Computed values

Task: estimate the PBEsol result for ordered K$_{0.5}$Na$_{0.5}$AlGe in No. 99 (under 2 GPa).
Answer: dilatation ΔV/V -6.146 %

Task: estimate the PBEsol result for ordered Cs$_{0.5}$Rb$_{0.5}$MgSb$_{0.75}$As$_{0.25}$ in No. 107.
Answer: mean atomic volume 33.2 Å³ per atom

Task: estimate the HSE06 result for Ti$_{3}$Ge in No. 223 (remark: doubtful: it includes the strain energy of another functional's geometry).
Answer: heat of formation -0.40 eV atom⁻¹

Task: estimate the GAM result for Sr$_{3}$Cd$_{2}$SnGe in No. 15.
Answer: electronic DOS in a window of about ±0.4 eV centered on the Fermi energy 0.627 states/eV per atom

Task: estimate the DD-r2SCANH result for magnesium metagermanate ilmenite (uniaxial [0001] strain of -1%).
Answer: calculated electronic band gap 7.57 eV
Experiment gives unstrained MgGeO3 (Pbca) an optical gap of 5.68 eV (polycrystal, 295 K, diffuse reflectance).

Task: estimate the HISS result for FePd2PtNi4 in Pmmm.
Answer: calculated electronic band gap 0.00 eV

Q: What does SCAN+rVV10 give for Hf$_{3}$Mn$_{2}$Pd in No. 123 ((110) in-plane biaxial strain of -2%)?
A: The electronic DOS in a window of about ±0.2 eV centered on the Fermi energy is 0.278 states/eV per atom.

Task: estimate the PET-OMat-S (machine-learned potential) result for B$_{6}$As$_{5}$Sb in No. 6.
Answer: θ$_{D}$ from the mean sound velocity 601.3 K

Task: estimate the PBEsol+U result for NaScTe2 in R-3m.
Answer: calculated electronic band gap 0.53 eV
Experiment gives NaScTe2 (R-3m) a band gap of 1.2 eV (powder, optical absorption).

Q: What does r2SCAN give for CrNi$_{2}$Sn in No. 221 (remark: not the ground state; doubtful: it includes the strain energy of another functional's geometry)?
A: The heat of formation is 0.07 eV atom⁻¹.

Task: estimate the HISS result for FePt2Zn in Pmmm (spins up-up-down).
Answer: total magnetic moment per atom 0.30 Bohr magnetons per atom

Q: What does PBEsol give for SrCa$_{2}$Ga$_{4}$O$_{9}$ in No. 155 (constrained to the SrCa$_{2}$In$_{4}$O$_{9}$ lattice)?
A: The hole eff. mass (directional harmonic avg.) is 2.246 m₀.